Simulation summary

L12 PtCu3 was studied in vdW-DF-cx, where its V/N equals 12.5 A^3/atom.
K2Zn(CN)4 (space group Fd-3m, cubic) was studied in HSE06+D3, where its V/N equals 21.9 A^3/atom. Experimentally, it has a volume of 22.41 Å³/atom (diffraction).
In2BP3O12 (space group P63/m, hexagonal) was studied in optB88-vdW, where its V/N equals 12.7 A^3/atom. When it is measured, the volume is 12.42 Å³/atom (293 K, diffraction).
LaAu2Ge2 (space group I4/mmm, tetragonal) was studied in HSEsol, where its V/N equals 20.3 A^3/atom.
Within optB86b-vdW, rocksalt FeO is found to have a V/N of 9.5 A^3/atom. As measured, it has a volume of 10.12 Å³/atom (298 K, diffraction).
Within B3LYP, Gd2CuO4 (space group I4/mmm, tetragonal) is found to have a V/N of 13.2 A^3/atom. In the lab, it shows a volume of 12.85 Å³/atom (diffraction).
Within revTPSS, CrOCl (space group Pmmn, orthorhombic) (remark: it relaxed far from the starting structure) is found to have a V/N of 19.4 A^3/atom.
Within AM05, Mo is found to have a V/N of 15.3 A^3/atom. Experimentally, it has a volume of 15.57 Å³/atom (diffraction).
Mn4Nb2O9 (space group P-3c1, trigonal) was studied in DFT-r2SCAN, where its V/N equals 11.5 A^3/atom. Experimentally, it has a volume of 11.74 Å³/atom (diffraction).
1T-SnSe2 was studied in DFT-PBEsol, where its V/N equals 25.9 A^3/atom. As measured, SnSe2 (P-3m1) has a volume of 25.73 Å³/atom (diffraction).
Within revPBE, tetragonal CsO2 (space group I4/mmm, tetragonal) is found to have a V/N of 27.0 A^3/atom. In the lab, it shows a volume of 24.55 Å³/atom (diffraction).
Within rVV10, body-centered cubic Na is found to have a V/N of 35.2 A^3/atom. When it is measured, the volume is 37.71 Å³/atom (5 K, diffraction).
Within DFT-r2SCAN, zircon-type ErVO4 is found to have a V/N of 12.9 A^3/atom. As measured, it has a volume of 13.17 Å³/atom (diffraction).
Bi4GeTe7 (space group P-3m1, trigonal) was studied in PBE0, where its V/N equals 34.8 A^3/atom.
β-GaS (space group P63/mmc, hexagonal) was studied in DFT-r2SCAN, where its V/N equals 22.6 A^3/atom. In experiments on it, the volume is 21.57 Å³/atom (diffraction).
B1 PbTe was studied in r²SCAN+rVV10, where its V/N equals 34.2 A^3/atom. In experiments on it, the volume is 29.18 Å³/atom (diffraction).
triphylite (LiFePO4) was studied in HSE06+D3 (remark: D3 may have made this false), where its V/N equals 10.1 A^3/atom. As measured, it has a volume of 10.41 Å³/atom (diffraction).
KClO4 (space group Pnma, orthorhombic) was studied in BLYP, where its V/N equals 17.1 A^3/atom. In the lab, it shows a volume of 14.80 Å³/atom (120 K, diffraction).
Within DFT-PBE, ferroelectric Sn2P2S6 is found to have a V/N of 25.4 A^3/atom. Experiment gives Sn2P2S6 (Pc) a volume of 22.86 Å³/atom (diffraction).
Within HSEsol, SrB6 (space group Pm-3m, cubic) is found to have a V/N of 10.3 A^3/atom.
Re2Al (space group I4/mmm, tetragonal) was studied in vdW-DF-cx, where its V/N equals 14.2 A^3/atom.
hexagonal LaBr3 (space group P63/m) was studied in DFT-PBEsol, where its V/N equals 30.3 A^3/atom. Measurements on it find a volume of 30.98 Å³/atom (diffraction).
Within DFT-HSE06, ErAu (space group Pm-3m) is found to have a V/N of 22.4 A^3/atom. In experiments on it, the volume is 21.94 Å³/atom (diffraction).
Within PBE0, EuSe2 (space group I4/mcm, tetragonal) is found to have a V/N of 27.0 A^3/atom.